Simulation summary

## Al2 As4 Sr3 in C2/c
perturbation theory (r2SCAN) results
electronic permittivity, as AMSET was given it: 8.0

## InP3O9 (indium metaphosphate) in Cc
r2SCAN, static, by perturbation theory results
largest static d for like polarisations: 0.81 pm/V
powder-averaged static d: 0.555 pm/V

## arsenopyrite-type FeSbS(010) surface, without spin polarization
r2SCAN results
surface energy: 1.02 J/m2

## As1 O1 Sb1 Sr4 in I4mm
HSE06 results
lattice thermal conductivity in its best direction at 300 K by the Boltzmann equation in HSE06: 2.11 W/(m K)

## Bi12TiO20 in I23
r2SCAN+rVV10 results
net magnetic moment: 0.00 μB/atom

## Hg2Nb2O7 in Fd-3m
an optimally tuned hybrid with spin-orbit coupling results
calculated band gap: 1.96 eV
expt.: band gap 1.8 eV (n-type electrode)

## Bi2 Pb1 Se4 in R-3m
r2SCAN+rVV10 results
density: 7.70 g/cm³
energy above competing phases: 1 meV/atom
cohesive energy: 3.22 eV/atom

## Be1 I4 Li2 in Pnma
r2SCAN+rVV10 results
bulk modulus: 19 GPa

## CuBr2 (copper(II) bromide) in C2/m
r2SCAN+rVV10 results
largest atomic moment: 0.47 μB
magnetisation: 0.00 T
lead of parallel spins over the best other order: -27 meV per magnetic atom
expt.: ordered moment 0.39 μB (for Cu, at 1.8 K, by neutron diffraction, on a powder)

## H1 O5 P1 Sn1 in P-1
r2SCANh results
net magnetic moment: 0.00 μB/atom

## Nb4 Pd5(411) surface in I4/mmm
r2SCAN results
surface energy: 2.02 J/m2

## As1 C1 Hf3 in Cmcm
r2SCAN results
formation energy: -1.03 eV/atom